When triclinic RhLa6Br10 in P-1 is calculated with r2SCAN+rVV10, the computed minimum direct energy gap is 0.32 eV.
When monoclinic W2InAgO8 in P2/c is calculated with GW (G₀W₀@r2SCAN), the computed minimum direct energy gap is 4.10 eV, the computed electronic band gap E_g with SOC included is 3.96 eV and the computed SOC-corrected minimum direct gap is 4.01 eV. In experiments on W2InAgO8 (P2/c), the band gap is 3.12 eV (nanostructure, UV-vis diffuse reflectance).
We ran HSE06 hybrid DFT on RbCl2F8 in C2/m and found that its computed minimum direct energy gap is 0.76 eV.
When trigonal Cu2BaGeS4 in P3_121 is calculated with GW (G₀W₀@r2SCAN), the computed minimum direct energy gap is 2.41 eV, the computed electronic band gap E_g with SOC included is 2.39 eV and the computed SOC-corrected minimum direct gap is 2.39 eV. Experiment gives it a band gap of 2.47 eV (powder).
We ran GW (G₀W₀@r2SCAN) on monoclinic AlCdCuTe3 in Cm and found that its computed minimum direct energy gap is 1.67 eV, its computed electronic band gap E_g with SOC included is 1.58 eV and its computed SOC-corrected minimum direct gap is 1.58 eV.
When Ba3Cu2Zn2As4 in P-3m1 is calculated with GW (G₀W₀@HSE06), the computed minimum direct energy gap is 0.65 eV.
When cubic AgSbO3 in Fd-3m (at the r2SCAN geometry) is calculated with G₀W₀@HSE06, the computed minimum direct energy gap is 3.27 eV. In the lab, it shows an optical gap of 2.3 eV (at room temperature, by spectroscopic ellipsometry, on a polished pressed pellet).
We ran G₀W₀@r2SCAN on orthorhombic V2O5 in Pmmn (geometry from r2SCAN plus rVV10 nonlocal correlation) and found that its computed minimum direct energy gap is 3.45 eV. Measurements on it find a smallest direct gap of 2.3 eV (powder, diffuse reflectance).
When Rb3BiF7 in Cm is calculated with r2SCAN meta-GGA, the computed minimum direct energy gap is 0.63 eV and the computed electronic band gap E_g with SOC included is 0.55 eV.
When triclinic Pb2V2O11Se2 in P-1 (at the r2SCAN geometry) is calculated with G₀W₀@r2SCAN, plus r2SCAN's shift by spin-orbit coupling, the computed minimum direct energy gap is 4.06 eV.
When monoclinic ZnCu2SiSe2S2 in C2 is calculated with GW (G₀W₀@r2SCAN), the computed minimum direct energy gap is 2.12 eV, the computed electronic band gap E_g with SOC included is 2.10 eV and the computed SOC-corrected minimum direct gap is 2.10 eV.
We ran HSE06 hybrid DFT on monoclinic NpScRb2S4 in P2/m and found that its computed minimum direct energy gap is 1.26 eV.
When monoclinic Nb2CuTl3Se12 in P2_1/c (geometry from r2SCAN plus rVV10 nonlocal correlation) is calculated with G₀W₀@HSE06, the computed minimum direct energy gap is 1.89 eV.
When tetragonal BaFeCm2S5 in I4cm is calculated with r2SCAN meta-GGA, the computed minimum direct energy gap is 0.56 eV.
When CuZn2GaS4 in I-42m is calculated with GW (G₀W₀@r2SCAN), the computed minimum direct energy gap is 2.80 eV, the computed electronic band gap E_g with SOC included is 2.79 eV and the computed SOC-corrected minimum direct gap is 2.79 eV.
When orthorhombic Ba4PS2 in Cmcm is calculated with HSE06 hybrid DFT, the computed minimum direct energy gap is 0.30 eV.